First-principles data

Calculations on polar Pca2₁ ZrO₂ containing Sc on 6.25% of cation sites together with compensating O-site vacancies on 1.56% of O sites (film orientation (111), +1% biaxial strain, Zr₃₀Sc₂O₆₃ simulation cell, one quasi-random structure) with r2SCAN+rVV10 (remark: not checked against measurements) yield a unit-cell edge length a of 5.281 Å, a b-axis lattice parameter of 5.075 Å and a lattice parameter c of 5.116 Å.
Calculations on Al₅W [P6₃22] with DFT (r2SCAN) yield a lattice parameter along the a axis of 4.869 Å and a c of 8.834 Å.
With r2SCAN+rVV10, we obtain for Ti-site-substituted BaTiO₃ in the perovskite structure (4 Sn per 8 f.u.) (monoclinic Cc, single special quasirandom structure at zero stress, pseudocubic axes a ≤ b ≤ c) (remark: not checked against measurements) a unit-cell edge length a of 4.061 Å, a unit cell parameter b of 4.066 Å, a c of 4.066 Å, a cell volume per formula unit of 67.14 Å3 and a mean octahedron–anion–octahedron bond angle of 176.4 deg.
Calculations on cation-deficient wurtzite ZnO with 6.25% of cation sites vacant to compensate La on 12.5% of cation sites (fully relaxed, single Zn₃₉La₆O₄₈ SQS) with hybrid DFT (HSE06) (remark: not checked against measurements) yield a unit-cell edge length a of 3.314 Å and a lattice parameter c of 5.298 Å.
Calculations on C15 HfMo₂ with DFT (PBEsol) yield a lattice parameter along the a axis of 7.494 Å. In experiments on it, a = 7.55 Å (diffraction).
Calculations on layered hexagonal (held flat) AlN with Lu on 33.3% of the cation sites (clamped to the wurtzite phase's (0001) plane at 0% biaxial strain, one quasi-random Al32Lu16N48 cell) with r2SCAN+rVV10 (remark: not checked against measurements) yield a unit-cell edge length a of 3.311 Å and a lattice parameter c of 4.695 Å.
Calculations on Mg₂Ir₅SiB₂ [P4/mbm] with DFT (r2SCAN) yield a lattice parameter along the a axis of 9.336 Å and a c of 2.893 Å. When it is measured, a = 9.317, c = 2.894 Å.
Calculations on wurtzite AlN with Si on 6.25% of the cation sites and compensating vacancies on 2.08% of the cation sites ((0001) film at +2% biaxial strain, one quasi-random Al44Si3N48 cell) with r2SCAN+rVV10 (remark: not checked against measurements) yield a unit-cell edge length a of 3.157 Å and a lattice parameter c of 4.907 Å.
Calculations on polar o-ZrO₂ with 6.25% of the cations replaced by Ce (film orientation (001), +1% biaxial strain, Zr₃₀Ce₂O₆₄ simulation cell, one quasi-random structure) with DFT (LDA) (remark: not checked against measurements) yield a unit-cell edge length a of 5.281 Å, a b-axis lattice parameter of 5.094 Å and a lattice parameter c of 5.023 Å.
Calculations on polar orthorhombic (Pca21) HfO₂ with Gd on 6.25% of the cation sites and F on 3.12% of the anion sites (fully relaxed, single Hf₃₀Gd₂O₆₂F₂ SQS) with r2SCAN+rVV10 (remark: not checked against measurements) yield a unit-cell edge length a of 5.255 Å, a b-axis lattice parameter of 5.046 Å and a lattice parameter c of 5.075 Å.
Calculations on LaCu₂ [P6/mmm] with RPBE yield a lattice parameter along the a axis of 4.396 Å and a c of 3.906 Å. When LaCu2 (P6/mmm) is measured, a = 4.345, c = 3.819 Å (diffraction).
Calculations on polar o-Hf₀.₅Zr₀.₅O₂ with 6.25% of the cations replaced by Ti (film orientation (001), +2% biaxial strain, Hf₁₅Zr₁₅Ti₂O₆₄ simulation cell, one quasi-random structure) with DFT (r2SCAN) (remark: not checked against measurements) yield a unit-cell edge length a of 5.370 Å, a b-axis lattice parameter of 5.131 Å and a lattice parameter c of 5.020 Å.
With DFT (r2SCAN), we obtain for rutile osmium(IV) oxide a lattice parameter along the a axis of 4.467 Å and a c of 3.192 Å. When it is measured, a = 4.51, c = 3.19 Å (tetragonal).
With DFT (PBEsol), we obtain for layered hexagonal Ga₀.₇₅Sc₀.₂₅N doped with 2.08 cat% In, held flat (fully relaxed, single Ga₃₅Sc₁₂InN₄₈ SQS) (remark: not checked against measurements) a unit-cell edge length a of 3.425 Å and a lattice parameter c of 4.580 Å.
Calculations on Li and B co-doped wurtzite ZnO (4.17% and 4.17% of cation sites, respectively) (fully relaxed, single Zn₄₄Li₂B₂O₄₈ SQS) with DFT (r2SCAN) (remark: not checked against measurements) yield a unit-cell edge length a of 3.198 Å and a lattice parameter c of 5.157 Å.
Calculations on ZrO₂:(Y,Ta) in the polar Pca2₁ phase, on 6.25% and 6.25% of cation sites respectively (fully relaxed, single Zr₂₈Y₂Ta₂O₆₄ SQS) with hybrid DFT (HSE06) (remark: not checked against measurements) yield a unit-cell edge length a of 5.273 Å, a b-axis lattice parameter of 5.066 Å and a lattice parameter c of 5.092 Å.